| Crystal | Space group | Theory | Volume [Å3/atom] | experimental value |
|---|---|---|---|---|
| HfZrTi₁₀ | P-6m2, #187 | r2SCAN | 18 | - |
| Pb₂Y₂O₇ | Fd-3m, #227 | r2SCAN | 14 | - |
| KCa₂Nb₃O₁₀ | P2₁/m, #11 | HSE06 | 14 | volume = 13.85 Å³/atom (diffraction) |
| Ag₂SiTeS₂ | Cmc2₁, #36 | HSE06+D3 | 23 | - |
| Mn₅OF₁₁ | P1, #1 | r2SCAN+U | 13 | - |
| Mg₂Au | I4/mcm, #140 | r2SCAN | 20 | Mg2Au (Pnma): volume = 18.99 Å³/atom (diffraction) |
| NaSb₃O₄Cl₂ | Amm2, #38 | r2SCAN+rVV10 | 17 | - |
| ZnNi₂O₄ | I4₁/a, #88 | r2SCAN | 10 | - |
| AuSbSe | Pca2₁, #29 | r2SCAN+D4 | 26 | - |
| Zn₅Se₄S | R3m, #160 | r2SCAN+rVV10 | 22 | - |
| TcNi₂ | Immm, #71 | r2SCAN | 12 | - |
| rocksalt BaS | - | HSE06 | 33 | volume = 32.58 Å³/atom (diffraction) |
| ZrRh₆Ge₄ | P-6m2, #187 | r2SCAN | 15 | - |
| Hg₃SeF₄ | Cc, #9 | r2SCAN+rVV10 | 19 | - |
| Ca₂Bi₁₀O₁₇ | P1, #1 | r2SCAN+rVV10 | 17 | - |
| low-temperature phase MnBi | P6₃/mmc, #194 | r2SCAN | 24 | volume = 24.50 Å³/atom (diffraction) |
| ThRh₂Cu | P4/mmm, #123 | r2SCAN | 17 | - |
| BaIn₂P₂ | P2₁/m, #11 | HSE06 | 28 | volume = 26.92 Å³/atom (90 K, diffraction) |
| CsEr₆CI₁₂ | R-3, #148 | HSE06 | 37 | volume = 36.84 Å³/atom (diffraction) |
| MgCdO₂ | Pna2₁, #33 | HSE06 | 14 | - |
| InPbBi | Pnma, #62 | r2SCAN+rVV10 | 30 | - |
| La₂Fe₂Si₂N | C2/m, #12 | r2SCAN | 18 | - |
| BiInS2 | R-3m | r2SCAN+rVV10 | 26 | - |
| L10 MnPt | - | revTPSS | 14 | volume = 13.79 Å³/atom (diffraction) |
| Ca₄GdBi₃ | P-31m, #162 | r2SCAN | 32 | - |
| MgMnCr₄O₈ | F-43m, #216 | r2SCAN+U | 11 | - |
| Y₃WO₇ | Cmcm, #63 | r2SCAN+U | 13 | - |
| Ca2PdZn2 | Immm | r2SCAN | 22 | - |
| MgNi₃Si₂ | P6/mmm, #191 | r2SCAN | 13 | - |
| B19 TiPd | - | r2SCAN | 16 | TiPd (Pm-3m): volume = 16.08 Å³/atom (diffraction) |
| CoCuAl₃ | P3m1, #156 | r2SCAN | 14 | - |
| Li₂Zr₁₂O₂₅ | P1, #1 | HSE06 | 15 | - |